First-principles data

rock-salt BaSe (Fm-3m), at 0.5 GPa
functional: PET-OMat-S (machine-learned potential)
remark: without LO-TO splitting
ω$_{max}$(Γ): 102 cm⁻¹
lab value: BaSe (Fm-3m) at ambient pressure: highest zone-centre phonon = 100 cm⁻¹ (infrared reflection TO mode)

cubic Sr$_3$AsSb (Pm-3m), pressure: 2 GPa
functional: GGA-PBEsol
calculated min. direct gap: 0.257 eV

zinc-blende AlN
functional: PET-OMat-S+D3(BJ) (machine-learned potential)
average volume per atom: 10.4 A^3/atom
lab value: AlN (P63mc): volume = 10.43 Å³/atom (diffraction)

HfCu (Pm-3m)
functional: PET-OMAD-S (machine-learned potential)
remark: without LO-TO splitting
ω$_{max}$(Γ): 144 cm⁻¹

GaN (Fm-3m), on the lattice of AlN
functional: HSEsol
calculated energy band gap: 2.86 eV
lab value: unstrained GaN (wurtzite, P63mc): band gap = 3.4 eV (at Γ)

hexagonal HfV (P-6m2)
functional: GGA-PBEsol
formation energy from the elements: 0.39 eV atom⁻¹

LaBiGa2O6 (R32)
functional: RPBE
m$_h$* (harmonic average over directions): 1.621 m_0

tetragonal perovskite SrZrO$_3$
functional: GGA-PBE
formation energy from the elements: -3.28 eV atom⁻¹
lab value: SrZrO3 (Pnma): formation enthalpy = -1767.3 kJ/mol (298 K)